* α-silver gallium oxide (space group R-3m, #166), biaxially strained by +0.75% in the (0001) plane: HSE06 hybrid DFT volume per atom 12.2 Å3/atom [observed: unstrained AgGaO2 (Pna21): volume 13.59 Å³/atom (293 K, diffraction)]
* Hf3Cr2In3 (space group Immm, #71), alternating spin-up and spin-down (010) planes: DFT (PBEsol) volume per atom 18.8 Å3/atom
* BaSrPb2Te4 (space group P2/m, #10): DFT-LDA volume per atom 35.2 Å3/atom
* Pt3Co3Ni4 (space group P3m1, #156): EAM (force field) volume per atom 12.2 Å3/atom